compound, symmetry, system, method, remark, result, experiment
Ga3AlN4, "Cm, no. 8", Cm order with 29% unlike pairs, GGA-PBE, -, density 5.284 g/cm³; mean distance to the nearest neighbour 1.943 Å; lattice constant a 10.58 Å; lattice constant b 3.192 Å; lattice constant c 11.05 Å; β of the conventional cell 100.1 °, -
NbP, "I41md, no. 109", -2% biaxial strain in the (001) plane, MACE-MPA-0 (machine-learned potential), -, volume 15 Å³ per atom, -
Ge2SbAlTe5, "P3m1, no. 156", +2% biaxial strain in the (0001) plane, DFT-LDA, -, "energy relative to the unstrained cell 5.941 meV/atom; mean in-plane stress, positive in tension 1.683 GPa", -
tetragonal perovskite SrSnO3, -, +1.5% biaxial strain in the (100) plane, r²SCAN, doubtful, hole mass (harmonic mean over directions) 1.560 m_e, -
Al3P2N, "Cmc21, no. 36", -, GGA-PBEsol, -, longitudinal speed of sound in a polycrystal 8.440 km/s; transverse speed of sound in a polycrystal 4.607 km/s; elastic Debye temperature 603.0 K, -
TiTaGe2Si2, C2, -, r²SCAN, -, formation energy -0.4 eV per atom, -
CuSnO3, "R32, no. 155", -, GGA-PBEsol, -, volume 11 Å³ per atom, -
Si2CGe, "Pmn21, no. 31", +0.75% biaxial strain in the (001) plane, GFN1-xTB (tight binding), doubtful: it relaxed to a cell whose proportions differ from the given one's by over 8%, volume 16 Å³ per atom, -
Cs2NaYCl6, "Fm-3m, no. 225", -, GGA-PBE, -, lattice constant a 10.90 Å; density 3.028 g/cm³; mean distance to the nearest neighbour 2.900 Å, a = 10.74 Å (diffraction)
beta-quartz GeO2, P6222, -, r²SCAN+rVV10, doubtful, hole mass (harmonic mean over directions) 3.460 m_e, -
Cd2Sn3O8, C2/m, -, GGA-PBEsol, -, formation energy -1.5 eV per atom, -
ZrCoSi2, "P4/mmm, no. 123", -, PET-OMat-S (machine-learned potential), -, volume 14 Å³ per atom, -
AuAg2In, "P3m1, no. 156", -1.2% biaxial strain in the (11-20) plane, GGA-PBE, -, "mean in-plane stress, positive in tension -0.296 GPa", -
Fe3Pd5, "Pmm2, no. 25", -, MACE-MPA-0 (machine-learned potential), -, lowest optical phonon at the zone centre (negative if imaginary) 61.14 cm⁻¹, -
Re2S4Cl5, "P1, no. 1", -, HSE06@PBE, -, calculated band gap 1.9 eV, -
hematite (Fe2O3), -, -, rigid-ion Morse (force field), -, volume 10 Å³ per atom, volume = 10.06 Å³/atom (diffraction)